Simulation summary

In the lab, MgSiAs2 (I-42d) shows a = 5.908, c = 10.6 Å. According to DFT-PBE, chalcopyrite magnesium silicon arsenide has a density ρ of 3.486 g/cm^3, a mean distance to the closest neighbouring atom of 2.449 angstrom, a lattice parameter along the a axis of 5.967 angstrom, a cell length c of 10.82 angstrom and a Mg-site bond length averaged over the 4 nearest neighbours of 2.638 angstrom.

According to Stillinger-Weber (force field), CdHg<sub>2</sub>Se<sub>3</sub> (#156) has an atomic volume of 28.0 Å3/atom.

As measured, Co (P63/mmc) has an ordered moment of 1.71 μB (powder, for Co). According to DFT (LDA), hcp cobalt metal (#194) has an electronic density of states near the Fermi level (within about 0.2 eV) of 0.947 states/eV per atom, an avg. Fermi velocity v<sub>F</sub> of 3.403 10⁵ m/s, a spin polarisation near the Fermi level of -36.37 % and a largest single-site spin moment (m<sub>max</sub>) of 1.529 Bohr magnetons.

At the PBE0@PBE level, β-caesium lead iodide ((001) in-plane biaxial strain of +2%) shows a calculated minimum direct band gap of 2.937 eV.

According to DFT-PBE, CuAu-I-type MnPd (remark: doubtful) has a formation energy from the elements of -0.28 eV per atom.

According to HSE06@PBE, AsLiN<sub>4</sub>NaP (#82) has a calculated minimum direct band gap of 5.956 eV.

According to DFT-PBEsol, FePtNi6 (P4/mmm) (+2.25% shear strain between [100] and [001]) has an electronic density of states near the Fermi level (within about 0.2 eV) of 1.228 states/eV per atom, a spin polarisation near the Fermi level of -61.82 %, a largest single-site spin moment (m<sub>max</sub>) of 2.798 Bohr magnetons, a strain energy of 2.435 meV per atom and a shear stress σ<sub>s</sub> of 3.140 GPa.

According to DFT-PBE, CoCu<sub>2</sub>In (#10) (in the CoCu<sub>2</sub>Al lattice) has an electronic density of states near the Fermi level (within about 0.2 eV) of 0.562 states/eV per atom, an avg. Fermi velocity v<sub>F</sub> of 3.977 10⁵ m/s and a largest single-site spin moment (m<sub>max</sub>) of 0.000 Bohr magnetons.